B8LuRh8Th [P-4m2] / r²SCAN / calculated band gap E_g: 0.0 eV
AlF12Mg2Na5 [R3] / r²SCAN / mass density: 3.02 g/cm³ / energy relative to the most stable decomposition products: 33 meV/atom / cohesive energy: 4.57 eV per atom
Ca2ScAsO6 [P21/c] / r²SCAN / ΔE_f: -2.9 eV per atom
Cu3S4Ti [P-43m] / GGA-PBEsol / mass density: 3.93 g/cm³ / DOS(E_F): 1.10 per eV per atom
BaN2 [P42/mnm] / r2SCAN+D3 / smallest principal plasma frequency ħω_p: 3.17 eV / flat-surface solar absorptance: 40 %
OsSi4P4 [P1] / r²SCAN (remark: without LO-TO splitting) / maximum zone-center phonon frequency (no LO-TO splitting): 530 cm-1
B19 IrMo [Pmma] / r²SCAN / mean atomic volume: 15 Å³ per atom [lab value: volume = 14.64 Å³/atom (diffraction)]
KTl [Cmce] / r²SCAN / mean atomic volume: 40 Å³ per atom
Ca2Na [I4/mmm] / GGA-PBEsol / logarithmically averaged phonon energy ħω_log: 10.7 meV / λ⟨ω²⟩: 18 meV²
Li3Tl [Fm-3m] / anisotropic Eliashberg theory in r2SCAN / r2SCAN superconducting critical temperature from the anisotropic Eliashberg equations: 1.6 K
AuGa5Mg3 [P-62m] / r²SCAN / mean atomic volume: 18 Å³ per atom
CdCsErTe3 [Cmcm] / HSE (remark: 4f levels left out) / calculated min. direct gap: 2.30 eV
TlInTe2 [R-3m] / r²SCAN / ΔE_f: -0.4 eV per atom
MgNbC2O5 [P-1] / r2SCAN+rVV10 (remark: without LO-TO splitting) / maximum zone-center phonon frequency (no LO-TO splitting): 1839 cm-1
zirconium oxysulfate (ZrO(SO4)) [I-4m2] / r²SCAN / total (electronic + ionic) dielectric constant: 30
Br2KMnO [P4/mbm] / r2SCAN+rVV10, averaged at 300 K / mean hole effective mass m_h*: 1.30 mₑ